Calculated properties

## cubic perovskite CsCaF3 in Pm-3m
an optimally tuned hybrid with spin-orbit coupling results
calculated energy band gap: 12.02 eV

## Li3BiO4 in P4_2/mnm, tetragonal
r2SCANh results
calculated energy band gap: 2.67 eV

## AgF3 in P6322
r2SCAN results
calculated energy band gap: 0.60 eV

## anti-ReO3-type Na3N
HSE06 with spin-orbit coupling results
calculated energy band gap: 0.00 eV

## CaLa2HfO6 in R3, rhombohedral
HSE06 results
calculated energy band gap: 6.06 eV

## SbOF in Pca2_1, orthorhombic
HSE06 results
calculated energy band gap: 4.61 eV

## GdHfTa3C5 in Cm, monoclinic
r2SCAN results
calculated energy band gap: 0.00 eV

## alpha-CrO(OH) in R3m, rhombohedral
r2SCAN+U+rVV10 results
calculated energy band gap: 3.30 eV
observed: CrO(OH) (phase not stated): optical gap 3.0 eV (n-type inner layer of passive film on Cr, pH 8.5 buffer, photocurrent spectroscopy)

## BaTeO3 in R3m, rhombohedral
r2SCAN+rVV10 results
calculated energy band gap: 2.30 eV
observed: BaTeO3 (P21/m): band gap 3.7 eV (powder, diffuse reflectance)

## CaGeSiO5 in C2/c, monoclinic
HSE06 results
calculated energy band gap: 5.72 eV

## MnAg4 in P-3m1, trigonal
r2SCAN results
calculated energy band gap: 0.00 eV

## As8P8Te4 in P-1, triclinic
r2SCAN results
calculated energy band gap: 0.84 eV